Computed values

| formula | symmetry | case | functional | result | experiment |
|---|---|---|---|---|---|
| Ba5In4Te4S7 | Imm2 | - | DFT-PBE | mean atomic volume 33 Å³/atom | volume 31.43 Å³/atom (293 K, diffraction) |
| Ba3TaO4(AsO4) | R3m | - | DFT (r2SCAN) | net spin moment 0.0 Bohr magnetons per atom | - |
| sodium orthogermanate (Na4GeO4) | I-42m | - | DFT (r2SCAN) | mean atomic volume 14 Å³/atom | - |
| Sr3V2H2O5 | Immm | - | DFT (r2SCAN) | calculated bandgap energy 0.7 eV | - |
| KCd2Bi2 | I4/mmm | - | r²SCAN+rVV10 | ρ_calc 7.16 g/cm^3; cohesive energy (E_coh) 1.98 eV atom⁻¹; total DOS at the Fermi energy 0.398 per eV per atom | - |
| CsVBr3 | Pm-3m | - | r²SCAN+rVV10 | largest atomic magnetic moment 2.58 μ_B; saturation magnetization 0.00 T; magnetic energy difference ΔE = E_other − EFM (lowest-energy other order) -45 meV per magnetic atom | CsVBr3 (CsNiCl3 type, P63/mmc): ordered moment 1.8 μB (for V, extrapolated to 0 K, neutron diffraction) |
| scandium aluminate (ScAlO3) | C2/c | - | DFT-PBE | mean atomic volume 11 Å³/atom | ScAlO3 (Pnma): volume 9.30 Å³/atom (diffraction) |
| HeCoF3 | P4/mbm | transition: Néel | r²SCAN+U fit to orders, Monte Carlo | T_N (fit to magnetic configurations) 567 K | - |